First-principles data

Be3ZnSTeSe2 [Cm], (010) surface, 15.2 Å film; HSE06@PBE; ionization energy: 6.20 eV
MnBiSbTe<sub>4</sub> [R3m], two-dimensional (2D) nanosheet, 2 layers; LDA (remark: doubtful); ionization energy: 4.58 eV
3R-MoS<sub>2</sub> [R3m], two-dimensional (2D) nanosheet, 3 layers; rev-vdW-DF2 (remark: doubtful); ionization energy: 5.62 eV; vs lab value: MoS2 (2H monolayer, P63/mmc): ionisation energy 6.02 eV (monolayer, UPS)
Li<sub>2</sub>ScBiS<sub>4</sub> (010) [C2/m], 3.8 Å film; LDA; ionization energy: 5.72 eV
Hg<sub>2</sub>SeTe (11-20) [R3m], 4.6 Å film; r²SCAN; ionization energy: 5.38 eV
Ge2STe [Cm], (010) surface, 10.1 Å film; GGA-PBE; ionization energy: 4.91 eV
GaAlN<sub>2</sub> (11-20) [P3m1], 6.3 Å film; GGA-PBEsol; ionization energy: 5.91 eV
Sb<sub>4</sub>SSe<sub>5</sub>, neutral selenium vacancy (V<sub>Se</sub>) (site 2 of 3) in a sheet, 20-atom cell; GGA-PBE; ionization energy: 4.82 eV
Bi2Te2Se [R-3m], sheet, 1 layer; PBE+D3(BJ); ionization energy: 5.37 eV
InGa2As3 [Cmc21], (010) surface, 3.5 Å film; GGA-PBE; ionization energy: 5.24 eV
MgZnF<sub>4</sub> (100) [Cmmm], 9.7 Å film; LDA; ionization energy: 8.97 eV
chalcopyrite CuInSe<sub>2</sub> (110) [I-42d], 8.2 Å film; LDA; ionization energy: 5.28 eV; vs lab value: CuInSe2 (I-42d): ionisation energy 5.65 eV (single crystal, (011) face, photoelectron spectroscopy)